{"formula": "MgGeSi₂P₄", "sg": "I4̄", "xc": "DFT (PBEsol)", "volume per atom [Å^3/atom]": 20.1}
{"formula": "Ga₂AlP₃", "sg": "Cc", "case": "+2.25% uniaxial strain along [001]", "xc": "SevenNet-0 (machine-learned potential)", "volume per atom [Å^3/atom]": 21.0}
{"formula": "PtCdIn₈", "sg": "C222", "xc": "SevenNet-l3i5 (machine-learned potential)", "volume per atom [Å^3/atom]": 26.0}
{"formula": "ScPb₂TaO₆", "sg": "Pmm2", "xc": "LAK", "volume per atom [Å^3/atom]": 14.3}
{"formula": "TiP2S6", "sg": "Fdd2", "xc": "PET-MAD-S 1.6 (machine-learned potential)", "volume per atom [Å^3/atom]": 26.1, "expt.": "volume = 24.13 Å³/atom (diffraction)"}
{"formula": "WTiSi2", "sg": "Pm", "case": "+1.6% uniaxial strain along [100]", "xc": "PET-MAD-S 1.6 (machine-learned potential)", "remark": "doubtful: it relaxed to a cell whose proportions differ from the given one's by over 8%", "volume per atom [Å^3/atom]": 14.4}
{"formula": "W2ReO9", "sg": "Cmmm", "xc": "DFT (PBE)", "volume per atom [Å^3/atom]": 14.0}
{"formula": "MnI₂O₆", "sg": "P2₁", "xc": "PBE+U", "volume per atom [Å^3/atom]": 16.6}
{"formula": "WMoN2", "sg": "P3m1", "xc": "SevenNet-0 (machine-learned potential)", "volume per atom [Å^3/atom]": 10.3}
{"formula": "ordered Ba₀.₅Sr₀.₅TiO₃", "sg": "Fm3̄m", "case": "-3% biaxial strain in the (111) plane", "xc": "rigid-ion Morse (force field)", "volume per atom [Å^3/atom]": 11.9}
{"formula": "AlB₅N₆", "sg": "P6̄2m", "case": "+3% uniaxial strain along [1-100]", "xc": "rev-vdW-DF2", "volume per atom [Å^3/atom]": 9.7}
{"formula": "Hf₆ZrN₇", "sg": "C2/m", "xc": "DFT (r2SCAN)", "volume per atom [Å^3/atom]": 11.6}